Simulation summary

Ba2GaSi3 in Pmm2 by mBEEF => density of states within about 0.2 eV of the Fermi level 0.430 states/eV per atom
PdCoO2 delafossite, sheared by +3.6% between the [11-20] and [0001] axes by DFT (PBEsol) => electron-phonon coupling constant λ 0.053, electrons' mean free path at 300 K 46.86 nm
Sr4Ag in Pm-3m by DFT (PBEsol) => bulk modulus 18 GPa
CaYAgSSe2 in Cmcm, orthorhombic by r2SCAN meta-GGA => volume 23.4 Å³ per atom
LaOI in P4/nmm, tetragonal by PET-OMat-S+D3(BJ) (machine-learned potential) => volume 25.7 Å³ per atom [experiment: volume = 26.12 Å³/atom (diffraction)]
SrCoZn6 in P4/mmm, tetragonal by HSE06 hybrid DFT => net moment 0.22 μB per atom
YB in Cmcm, orthorhombic by DFT-LDA => volume 17.3 Å³ per atom
PdTe2 in Pnnm, orthorhombic by DFT (PBEsol) => volume 24.9 Å³ per atom [experiment: PdTe2 (P-3m1): volume = 23.90 Å³/atom (113 K, diffraction)]
Pb2CdS2Te in Cm by DFT-LDA => volume 25.1 Å³ per atom
ordered Mg0.5Zn0.5O in P4/mmm, tetragonal, uniaxially strained by +3% along [110] by PET-MAD-S 1.6 (machine-learned potential) => volume 9.6 Å³ per atom
wurtzite MgSe, uniaxially strained by +1.5% along [11-20] by mTASK => computed band gap 5.75 eV [experiment: unstrained MgSe (zinc blende, F-43m): band gap = 4.05 eV (300 K)]
YVO4 in I41/amd, tetragonal, uniaxially strained by +1.5% along [001] by r2SCAN meta-GGA => volume 13.4 Å³ per atom [experiment: unstrained YVO4 (I41/amd): volume = 13.28 Å³/atom (diffraction)]
ordered ZnSe0.5Te0.5 in P-4m2, tetragonal, uniaxially strained by +0.5% along [001] by r2SCAN meta-GGA => mean transverse strain -0.170 %
Ba4SbCl5 in Immm by r2SCAN meta-GGA => energy of formation -2.50 eV per atom
VMo2 in C2/m by r2SCAN meta-GGA => lattice constant a 9.279 Å, lattice constant b 4.363 Å, lattice constant c 5.347 Å, density 9.091 g/cm³, mean distance to the nearest neighbour 2.651 Å, β of the conventional cell 125.0 °
open-framework Si (Si24) in Cmcm, orthorhombic by PET-OMAD-S (machine-learned potential) (remark: without LO-TO splitting) => top optical phonon 520 cm⁻¹ [experiment: Si (diamond, Fd-3m): highest zone-centre phonon = 520.2 cm⁻¹ (single crystal, 298 K, Raman scattering)]
AuAg in Pmma, orthorhombic by r2SCAN meta-GGA => density of states within about 0.4 eV of the Fermi level 0.263 states/eV per atom
LaAuZnAs2 in P3m1 by r2SCAN meta-GGA => volume 22.8 Å³ per atom
Ruddlesden-Popper Ba2ZrO4 in I4/mmm by rev-vdW-DF2 => volume 17.1 Å³ per atom [experiment: volume = 17.16 Å³/atom (diffraction)]
MgZn2SSeTe in P1, triclinic by HSE06 hybrid DFT (remark: doubtful: it includes the strain energy of another functional's geometry) => energy of mixing from Zn3SSeTe and Mg3SSeTe in the Cm structure 15.85 meV/atom
Ba5Sb2OS in P4/mmm by r2SCAN meta-GGA => volume 36.7 Å³ per atom
Al2At3 in I41/amd, tetragonal, fixed Tl2At3 cell by r2SCAN meta-GGA => lowest optical phonon at the zone centre (negative if imaginary) -99.36 cm⁻¹
ZrSn2S2Se4 in P3m1, trigonal by MACE-MPA-0+D3(BJ) (machine-learned potential) (remark: without LO-TO splitting) => top optical phonon 310 cm⁻¹
Ni2PtPd in P4/mmm, tetragonal by DFT (PBEsol) => bulk modulus 230 GPa
Mg5ZnO6 in P-3m1, trigonal, +2.25% biaxial strain in (0001), no Poisson relaxation by revM11 => computed smallest direct gap 11.13 eV
BaAu3Si in I4mm by PET-MAD-S 1.6 (machine-learned potential) => elastic constant C44 25.16 GPa, Poisson's ratio (Hill average) 0.357, longitudinal speed of sound in a polycrystal 3.117 km/s, transverse speed of sound in a polycrystal 1.471 km/s, elastic Debye temperature 173.9 K
CaAuAs in P-6m2, hexagonal, uniaxially strained by +3% along [1-100] by HSE06 hybrid DFT => computed band gap 0.00 eV
Cd2Zn2Se3Te in Pm, +4.5% shear strain between [001] and [010] by DFT (PBEsol) => energy relative to the unstrained cell 3.100 meV/atom, shear stress 0.831 GPa
ZrMoN in P4/nmm, tetragonal by DFT (PBEsol) => bulk modulus 263 GPa
TlCu3S2 in P-3m1, trigonal by DSH => computed band gap 2.40 eV
CsBaBr3 in Pnma, orthorhombic by r2SCAN+rVV10+SOC => hole mass (harmonic mean over directions) 1.501 m_e
ordered MgS0.2Te0.8 in I-4m2, tetragonal by r2SCAN+D3(BJ) => static permittivity 7.2